DFT results

BaTiAs2O8 (P-3) by HSE06 => cell length a 5.141 Å, length of lattice vector c 7.704 Å, mass density 4.360 g cm⁻³, average nearest-neighbor distance 1.813 Å, distance from oxygen to the closest atom in its first coordination shell 1.662 Å, largest O–ligand distance in the first coordination shell 1.934 Å
cubic LiPt$_{2}$ (Fd$\bar{3}$m, No. 227) by HSE06 => theoretical band gap 0.00 eV
hexagonal CsAcSe$_{2}$ (P6$_{3}$/mmc, No. 194), with the lattice vectors of CsAcTe$_{2}$ by r2SCAN => bulk modulus K 12 GPa
cubic LaSb (F$\bar{4}$3m, No. 216) by vdW-DF (remark: doubtful: it includes the strain energy of another functional's geometry) => formation enthalpy -0.78 eV per atom [measured: LaSb (Fm-3m): formation enthalpy = -261.1 kJ/mol (300 K, direct-reaction isoperibol calorimetry)]